First-principles data

Formula & Symmetry & Case & Functional & Remark & Result & experimental value \\
\hline
LaZrGe & P4/nmm & neutral La vacancy, 24-atom cell & SCAN+rVV10 & - & density of states within about 0.4 eV of the Fermi level 1.088 states/eV per atom & - \\
orthorhombic TiCoGe & No. 62 & (100) facet, 9.2 Å thick film & LDA & - & density of states within about 0.2 eV of the Fermi level 0.627 states/eV per atom & - \\
trigonal TaVN & No. 156 & (11-20) facet, 4.5 Å thick film & optPBE-vdW & - & density of states within about 0.2 eV of the Fermi level 0.679 states/eV per atom & - \\
monoclinic KLiMgO$_2$ & No. 12 & (110) facet, 9.5 Å thick film & HSE06 & - & surface energy 1.17 J/m² & - \\
tetragonal Sc$_4$BiSb$_2$ & No. 122 & neutral H interstitial, 28-atom host supercell, chemical potentials taken from the elemental phases & OFR2 & doubtful: it includes the strain energy of another functional's geometry & formation energy -0.30 eV & - \\
rhombohedral Ca$_2$IrB & No. 160 & neutral vacant Ir site, 28-atom host supercell, chemical potentials taken from the elemental phases & LAK & doubtful: it includes the strain energy of another functional's geometry & formation energy 2.82 eV & - \\
PtPdAgGa & P4mm & - & PBEsol & - & formation energy -0.43 eV per atom & - \\
monoclinic ZrNbSn$_2$Te$_2$Se$_6$ & No. 6 & - & rev-vdW-DF2 & - & volume 27.7 Å³ per atom & - \\
tetragonal Ti$_4$AuGa$_3$ & No. 123 & Sn-for-Ga substitution (site 2 of 2), 1 of 12 replaced & r2SCAN & - & lattice constant a 2.829 Å; lattice constant c 15.94 Å; mean distance from the doped site to its 12 nearest neighbours 2.859 Å; change in volume per atom 1.522 % & - \\
tetragonal RuRh$_6$Pd & No. 123 & neutral vacant Rh site (next to 2 Pd, 8 Rh and 2 Ru), 32 atoms per supercell & v2-sregTM & - & density of states within about 0.4 eV of the Fermi level 1.282 states/eV per atom & - \\
tetragonal KNbO$_3$ & - & S-for-O substitution (next to 2 Nb), 1 of 24 replaced & SevenNet-0 (machine-learned potential) & - & substitution energy 3.37 eV & - \\
orthorhombic Ru$_2$Ni$_3$Al$_5$ & No. 65 & (100) facet, 6.1 Å thick film & r2SCAN & - & mean distance to the nearest neighbour 2.485 Å; distance between the film's outermost nuclei 4.171 Å; shortest distance between two atoms 2.381 Å & - \\
orthorhombic Zr$_2$Co$_3$Ni$_3$ & No. 47 & - & r2SCAN & - & density of states within about 0.4 eV of the Fermi level 0.483 states/eV per atom; spin polarisation near the Fermi level -73.88 %; largest spin moment on one atom 1.158 μB & - \\
Hf3Zr3PdSb2 & P31m & neutral Pd-on-Zr antisite, 27-atom cell, from the pure elements & PBEsol & - & formation energy 1.35 eV & - \\
V7Pt & I4/mmm & Nb substituting for V (next to 4 Pt and 10 V), 1 in 28 & r2SCAN & - & lattice constant a 4.235 Å; lattice constant c 12.02 Å; mean distance from the doped site to its 14 nearest neighbours 2.801 Å; change in volume per atom 1.060 % & - \\
tetragonal BaZn$_2$AlSn & No. 107 & (100) facet, 11.5 Å thick film & r2SCAN & - & density of states within about 0.2 eV of the Fermi level 0.323 states/eV per atom & - \\
triclinic Sc$_4$Ta$_2$BC$_3$ & No. 1 & - & PBEsol & - & volume 14.6 Å³ per atom & - \\
B2 CoGa & - & Ag-for-Ga substitution, 1 of 16 replaced & r2SCAN & - & density of states within about 0.4 eV of the Fermi level 0.516 states/eV per atom & - \\
orthorhombic La$_2$Rh$_4$NiAs$_3$ & No. 21 & - & r2SCAN & - & lattice constant a 5.993 Å; lattice constant b 5.996 Å; lattice constant c 10.07 Å & - \\
tetragonal BaAlSiF & No. 129 & - & HSE12+SOC & doubtful: the k-mesh, or the interpolation on it, may be too coarse & calculated smallest direct gap 0.226 eV & - \\
monoclinic PbSnO$_3$ & No. 12 & - & HSE06 & - & calculated smallest direct gap 3.194 eV; median energy of the optical transitions 7.565 eV & PbSnO3 (Fd-3m): band gap 2.8 eV (powder, UV-vis diffuse reflectance) \\
Fe5B2Si & I4/mcm & Pt substituting for Si, 1 in 4 & r2SCAN & - & density of states within about 0.4 eV of the Fermi level 0.514 states/eV per atom; spin polarisation near the Fermi level -34.68 %; net spin moment of the cell 47.03 μB; largest spin moment on one atom 2.614 μB & - \\
rhombohedral La$_2$PTe & No. 166 & S-for-Te substitution, 1 of 7 replaced & PBEsol & - & density of states within about 0.4 eV of the Fermi level 0.414 states/eV per atom & - \\
hexagonal Ti$_{10}$Al$_3$Sb$_3$ & No. 189 & neutral Ar interstitial, 32-atom host supercell, chemical potentials taken from the elemental phases & r2SCAN & - & formation energy 4.26 eV & - \\